HSE12s gives SrHg2Mg2 [I4/mmm] (remark: without LO-TO splitting) a highest-frequency Γ mode without LO–TO splitting of 229 cm-1.

B1WC gives Li3SbSe4 [I-42m] a theoretical bandgap of 2.48 eV.

DFT-PBEsol predicts that GaNbNi₆ [P4/mmm, #123] has a B_0 of 220 GPa.

MS-B86bl predicts that LaScSe₂ [P4/mmm, #123] (fixed YScSe₂ cell) has a near-Fermi-level density of states (DOS, window half-width ≈ 0.2 eV) of 0.597 states/eV per atom and a ⟨v_F⟩ of 6.225 10⁵ m/s.

DFT (r2SCAN) gives Cu3PS4 [Pmn21] (+0.8% biaxial strain in the (001) plane) a wavenumber of the lowest-lying optical phonon at the Brillouin zone centre (negative if imaginary) of 67.74 cm-1, a mean high-frequency relative permittivity of 8.643 and an orientationally averaged refractive index in the long-wavelength limit of 2.940.

DFT (r2SCAN) gives PdGe [P213] (at 10 GPa) a near-Fermi-level density of states (DOS, window half-width ≈ 0.2 eV) of 0.292 states/eV per atom.

DFT (r2SCAN) gives GaNb₅ [Cmmm, #65] an average volume per atom of 17.5 Å3/atom.

DFT (r2SCAN) predicts that Ba₃F₃N [P2₁/m, #11] has an average volume per atom of 22.8 Å3/atom.

DFT-PBEsol predicts that CaGaLaMg [F4̄3m, #216] has a Θ_D (elastic) of 274.7 K.

DFT-PBEsol predicts that NaAgCdSiTe4 [I-4] (remark: doubtful) has a hole eff. mass (directional harmonic avg.) of 0.255 m0.

MACE-MPA-0 (machine-learned potential) predicts that AuInSn [R3̄m, #166] (remark: without LO-TO splitting) has a highest-frequency Γ mode without LO–TO splitting of 119 cm-1.

PBEsol+D3(BJ) gives AgAlO₂ [P6₃/mmc, #194] (+1% strain applied along the [0001] axis) (remark: without LO-TO splitting) a highest-frequency Γ mode without LO–TO splitting of 793 cm-1. Experiment gives unstrained AgAlO2 (3-layer polytype, R-3m) a highest zone-centre phonon of 711 cm⁻¹ (powder, Raman).

GFN1-xTB (tight binding) gives Se₃Ti₂ [R3̄c, #167] ((0001) plane strained biaxially by -0.5%) an average volume per atom of 20.0 Å3/atom.

hybrid DFT (HSE06) predicts that Ba₂LaO₆Ru [R3̄, #148] (+2% axial strain along [112̄0] at fixed cross-section) (remark: not the ground state; without LO-TO splitting) has a highest-frequency Γ mode without LO–TO splitting of 740 cm-1.

rev-vdW-DF2 gives chalcopyrite CuGaSe₂ (external pressure of 2 GPa) a theoretical direct band gap of 0.241 eV. Measurements on CuGaSe2 (chalcopyrite, I-42d) at ambient pressure find a band gap of 1.68 eV (300 K).

optB88-vdW gives scheelite-type O₄ScV [I4₁/a, #88] a theoretical direct band gap of 2.384 eV. In the lab, O4ScV (I41/amd) shows an optical gap of 3.49 eV (77 K, lowest band of the luminescence excitation spectrum).

PET-OMAD-S (machine-learned potential) gives CdMgS₃Zn [P6₃mc, #186] an average volume per atom of 22.1 Å3/atom.

r2SCAN+SOC predicts that Au₄In₂La₅Y [I4mm, #107] has a formation enthalpy of -0.79 eV/atom.

hybrid DFT (HSE06) gives Hf2TiMnAl3 [P6mm] (+2% uniaxial strain along [11-20]) (remark: doubtful) a magnetic moment per atom of 0.31 Bohr magnetons per atom.

DFT-PBEsol gives ordered SnSe₀.₈Te₀.₂ [R3̄m, #166] (fixed Pb₅Se₄Te cell) a wavenumber of the lowest-lying optical phonon at the Brillouin zone centre (negative if imaginary) of -54.85 cm-1.

hybrid DFT (HSE06) predicts that ordered In₀.₅Ga₀.₂₅Al₀.₂₅S [I4̄, #82] has a theoretical direct band gap of 2.525 eV.

WC predicts that CuRhTi₄ [P4/mmm, #123] has a near-Fermi-level density of states (DOS, window half-width ≈ 0.2 eV) of 0.599 states/eV per atom.

SG4 predicts that BiGa₂In₂P₃ [R3m, #160] has a formation enthalpy of -0.08 eV/atom.

SevenNet-l3i5 (machine-learned potential) predicts that Co₃Nb₂O₈ [P1̄, #2] has a Hill shear modulus of 44.52 GPa, an E_VRH of 119.4 GPa, a ν (Hill average) of 0.341, a polycrystalline P-wave velocity of 5.811 km/s, an aggregate shear-wave velocity V_S of 2.852 km/s and a Θ_D (elastic) of 423.1 K.

DD-RSH-CAM predicts that half-Heusler GaPtTa (-1% strain applied along the [110] axis) has a theoretical direct band gap of 1.033 eV.

DFT-PBEsol predicts that ordered HgSe₀.₇₅Te₀.₂₅ [R3m, #160] ((112̄0) plane strained biaxially by +2.4%) has an average volume per atom of 30.9 Å3/atom.

DFT-PBEsol gives B₄TaW₃ [Pmm2, #25] an electron-phonon coupling parameter of 0.486 and an electron mean free path λ (300 K) of 7.944 nm.

TPSS predicts that In₄Mn [Im3̄m, #229] has a near-Fermi-level density of states (DOS, window half-width ≈ 0.4 eV) of 0.402 states/eV per atom and a maximum local spin moment of 2.421 μ_B.

rVV10 gives O₈PbSn₅ [P1̄, #2] a formation enthalpy of -1.42 eV/atom.

r2SCANh gives FeLaO₆Sr₂ [Fm3̄m, #225] (remark: not the ground state) a maximum local spin moment of 2.824 μ_B.

rVV10 gives F₄Ge [I4̄3m, #217] (external pressure of 2 GPa) (remark: doubtful: two programs disagree under rVV10) a wavenumber of the lowest-lying optical phonon at the Brillouin zone centre (negative if imaginary) of 160.7 cm-1.

DFT-PBEsol gives AuLaScSi₂ [I4̄m2, #119] an in-plane ρλ product of 30.02 10⁻¹⁶ Ω m², a c-axis resistivity scaling figure of merit (ρ_0λ) of 15.10 10⁻¹⁶ Ω m², a ν (Hill average) of 0.277, a polycrystalline P-wave velocity of 4.882 km/s, an aggregate shear-wave velocity V_S of 2.712 km/s and a Θ_D (elastic) of 330.9 K.